EAM (force field) predicts that AgCu2Ti in F-43m, no. 216 has a volume per atom of 15.2 Å³ per atom. Experiment gives SnCu (P63/mmc) a = 4.198, c = 5.096 Å (NiAs type, 298 K). GGA-PBEsol predicts that NiAs-type SnCu has a cell length a of 4.119 Å, a lattice constant c of 4.987 Å, a density ρ of 8.259 g/cm³, an average nearest-neighbor distance ⟨d_NN⟩ of 2.589 Å, a minimum distance from Sn to its nearest neighbors of 2.685 Å and a maximum distance from Sn to its first-shell neighbors of 2.685 Å. PBE+D3(BJ) predicts that Mo2SSe2Te in P3m1, no. 156 has a frequency of the lowest Γ-point optical mode (negative values denote imaginary frequencies) of 31.50 cm-1. r²SCAN gives CdGa2SnO6 in P-6m2, no. 187 (lattice parameters set to CdIn2SnO6 values) an average nearest-neighbor distance ⟨d_NN⟩ of 2.070 Å and an average Ga-site bond length (6 nearest neighbors) of 2.253 Å. In the lab, BC2N (phase not stated) shows a band gap of 2.0 eV. GGA-PBE predicts that BC2N in Pmm2 has a calculated band gap of 1.71 eV. Measurements on CdS (hexagonal, P63mc) find a bulk modulus of 59 GPa (polycrystal, 293 K). r²SCAN gives rock-salt CdS in Fm-3m a K_0 of 82 GPa. r²SCAN gives SnSi6C7 in R3m, no. 160 ((0001) biaxial strain, ε = +1%) a calculated band gap of 1.10 eV. rev-vdW-DF2 gives HfZr3C3N in R3m, no. 160 ((0001) biaxial strain, ε = +2.4%) a DOS near E_F (about ±0.2 eV) of 0.154 states/eV per atom. GGA-PBEsol predicts that GdPtHgMg in F-43m has a total magnetic moment per atom of 1.79 μB per atom. GGA-PBE predicts that Ba2NbSnO6 in P4/mmm (-0.8% biaxial strain in the (110) plane) has a strain perpendicular to the (110) plane of 0.475 %. GGA-PBE gives orthorhombic Tl2201 in Cmce, no. 64 ((001) biaxial strain, ε = -2.4%) a maximum distance from Tl to its first-shell neighbors of 2.085 Å. MACE-MPA-0 (machine-learned potential) gives La2ScAlO6 in P4/mmm (remark: without LO-TO splitting) a highest optical phonon frequency at Γ of 711 cm-1. GGA-PBEsol gives In4Al2N4AsP in Cm, no. 8 (under uniaxial strain of +3% in the [010] direction) a volume per atom of 17.3 Å³ per atom. As measured, CoSi2 (Fm-3m) has a volume of 12.87 Å³/atom (diffraction). WC predicts that fluorite-type CoSi2 in Fm-3m has a volume per atom of 12.6 Å³ per atom. PET-OMAD-S (machine-learned potential) gives Hf3ZrO8 in Amm2 (-2.4% uniaxial strain along [010], other dimensions held) an E_strained − E_unstrained of 7.676 meV atom⁻¹ and a uniaxial stress (+ tensile, − compressive) of -9.690 GPa. GGA-PBE predicts that a nanosheet of HfTiSe4 (uniaxially strained by +1% along a shortest lattice vector) has a work function of 5.31 eV.